1. Rh2InSn, (100) film, about 9 Å thick ({110} on the underlying cubic axes): r2SCAN meta-GGA theoretical band gap 0.0 eV
2. S<sub>4</sub>SnTe (No. 12): HSE06+D3 theoretical band gap 1.2 eV
3. SrSn2Te3 (P-3m1), (11-20) surface, 9.0 Å film: HISS theoretical band gap 1.8 eV
4. AlSb (No. 136): HSE12s theoretical band gap 1.3 eV [experiment: AlSb (F-43m): band gap = 1.62 eV (300 K)]
5. HfS<sub>8</sub>Zr<sub>3</sub> (No. 166): rev-vdW-DF2 theoretical band gap 0.7 eV
6. Cs<sub>2</sub>F<sub>6</sub>Ti(110) surface (No. 225), 6.4 Å film: HSE06 hybrid DFT theoretical band gap 7.4 eV
7. MgZnO2 (P-4m2), (100) surface, 11.3 Å film: GGA-PBEsol theoretical band gap 1.8 eV [experiment: MgZnO2 (alloy, P63mc): band gap = 4.5 eV (film)]
8. ilmenite-type Cl<sub>3</sub>MnNa(10-11) surface, 5.4 Å film: r2SCAN meta-GGA theoretical band gap 3.1 eV
9. Be4SiGe3P2Sb2As4 (P1): B1WC theoretical band gap 0.6 eV
10. CCr<sub>2</sub>LaLuSi<sub>2</sub> (No. 63): GGA-PBEsol theoretical band gap 0.0 eV
11. Sc<sub>5</sub>Si<sub>3</sub>(101) surface (No. 140), 4.8 Å film: r2SCAN+rVV10 theoretical band gap 0.0 eV [experiment: bulk Sc5Si3 (P63/mcm): band gap = 0 eV (metallic, no gap)]
12. LaScNi2Sn2 (P-3m1): HSE03 theoretical band gap 0.0 eV
13. CuPt<sub>2</sub>Zn(100) surface (No. 139), 5.9 Å film: HSE06 hybrid DFT theoretical band gap 0.0 eV
14. IrRh2In3, (010) film, about 13 Å thick ({110} on the underlying cubic axes), with Ga for the outermost In: HISS+SOC theoretical band gap 0.0 eV
15. KAg3ZrS4 (P-43m): GW (G₀W₀@HSE06) theoretical band gap 2.8 eV
16. HfTi4N5 (I4/mmm), (110) surface, 6.4 Å film: r2SCAN meta-GGA theoretical band gap 0.0 eV
17. AuSbSn<sub>2</sub> (No. 160): HSEsol theoretical band gap 0.0 eV
18. In2BP3 (I-4m2), (100) surface, 7.5 Å film: GGA-PBEsol theoretical band gap 0.0 eV
19. W6Ag (R-3), (10-10) surface, 3.4 Å film: optB88-vdW theoretical band gap 0.0 eV
20. CuNb<sub>2</sub>Zn<sub>3</sub>(10-10) surface (No. 194), 4.3 Å film: HSE06 hybrid DFT theoretical band gap 0.0 eV
21. CaCoF<sub>4</sub>(001) surface (No. 88), 8.2 Å film: HSEsol theoretical band gap 5.1 eV
22. TaMo3Se6Te2 (Cm): HISS theoretical band gap 0.0 eV
23. Ga<sub>2</sub>GeMgN<sub>4</sub>(100) surface (No. 121), 4.6 Å film: r2SCAN meta-GGA theoretical band gap 0.0 eV
24. AsHf<sub>2</sub>P(11-20) surface (No. 160), 5.5 Å film: HSE06 hybrid DFT theoretical band gap 0.0 eV